orthorhombic Rb2P2SO5 (Imm2) / LDA / mean electron effective mass: 0.55 m_e
Mg2SSe (R-3m), -0.5% biaxial strain in the (0001) plane / GW (G0W0 from PBE) / theoretical smallest direct gap: 4.084 eV
orthorhombic CoTeI (Pmmn), under an applied pressure of 2 GPa / r²SCAN+rVV10 (remark: without LO-TO splitting) / highest zone-center phonon frequency: 265 cm-1
orthorhombic LaCuSnS3 (Ama2) / PBEsol / mean electron effective mass: 1.28 m_e
Fr3CsPt2H4 (Amm2), -1.5% biaxial strain in the (100) plane / HISS (remark: without LO-TO splitting) / highest zone-center phonon frequency: 2005 cm-1
Xe (P63/mmc), at 3 GPa / HSE06+D3 / lattice constant a: 4.006 Å / lattice constant c: 6.542 Å / density: 4.796 g/cm³ / mean distance to the nearest neighbour: 4.006 Å / shortest distance from Xe to its first shell of neighbours: 4.006 Å / longest distance from Xe to its first shell of neighbours: 4.006 Å; vs expt.: Xe (P63/mmc): a = 4.34 Å (film, 26 K); Xe (solid, Fm-3m) at ambient pressure: density 3.78 g/cm³ (solid, cryogenic)
Zr3Ag2PdAl3 (P-62m) / SevenNet-l3i5 (machine-learned potential) / elastic constant C44: 37.02 GPa / Poisson's ratio (Hill average): 0.390 / longitudinal speed of sound in a polycrystal: 4.774 km/s / transverse speed of sound in a polycrystal: 2.029 km/s / elastic Debye temperature: 257.8 K
orthorhombic In2Ga4AlP7 (Imm2), -2% uniaxial deformation along [100] / r2SCAN / longest distance from Ga to its first shell of neighbours: 2.383 Å / mean transverse strain: 0.467 %
tetragonal YSeF (P4/nmm) / r2SCAN / formation energy: -3.20 eV/atom
famatinite Cu3SbS4 (I-42m) / PBEsol / density of states within about 0.2 eV of the Fermi level: 0.267 states/eV per atom
tetragonal Pt3RhCu2Al6 (I4mm), ε_biax = +2% in the (001) plane / vdW-DF2 / density of states within about 0.4 eV of the Fermi level: 0.376 states/eV per atom / mean in-plane stress, positive in tension: 2.822 GPa
trigonal MgLaNi2Si2 (P-3m1) / PET-OMat-S (machine-learned potential) / bulk modulus: 100 GPa
trigonal Hf2SnS4Se2 (P-3m1) / MACE-MPA-0+D3(BJ) (machine-learned potential) / formation energy: -1.25 eV/atom
tetragonal Cs2MnCl4Br2 (I4/mmm) / AM05+U+SOC / hole mass (harmonic mean over directions): 1.813 m_e / largest spin moment on one atom: 3.514 μB / largest orbital moment on one atom, in size: 0.003 μB
monoclinic K2RbSc3S6 (Cm) / WC / theoretical band gap: 1.75 eV
trigonal Ru3CuAl2 (P3m1) / r²SCAN+SOC / density of states within about 0.2 eV of the Fermi level: 0.870 states/eV per atom
monoclinic GeIBr2 (C2/m) / PET-OMat-S+D3(BJ) (machine-learned potential) / shear modulus (Hill average): 4.06 GPa / Young's modulus (Hill average): 10.18 GPa / Poisson's ratio (Hill average): 0.252
tetragonal Cu4Sn (I4/m), ε_biax = -0.8% in the (001) plane / r2SCAN / strain normal to the (001) plane: 1.000 %
cubic NiAlGe (F-43m), +0.8% uniaxial deformation along [110] / r2SCAN / density of states within about 0.2 eV of the Fermi level: 0.331 states/eV per atom / mean Fermi velocity: 9.143 10⁵ m/s / energy relative to the unstrained cell: 0.547 meV/atom / uniaxial stress, positive in tension: 1.386 GPa
tetragonal PtS (P4_2/m), ε_biax = +1.5% in the (001) plane / GFN1-xTB (tight binding) / energy relative to the unstrained cell: 3.493 meV/atom / mean in-plane stress, positive in tension: 2.048 GPa
hexagonal Ta3C2P (P6_3/mmc), lattice parameters set to Zr3C2P values / revTPSS / density of states within about 0.4 eV of the Fermi level: 0.521 states/eV per atom
VNb (Fd-3m) / BEEF-vdW / lowest optical phonon at the zone centre (negative if imaginary): 180.7 cm⁻¹
monoclinic AuAsTe4 (C2/m), under an applied pressure of 1.5 GPa / r2SCAN / volume: 26.4 Å³/atom
monoclinic Pd5AuAg2 (P2/m) / HSE06 / density of states within about 0.2 eV of the Fermi level: 0.555 states/eV per atom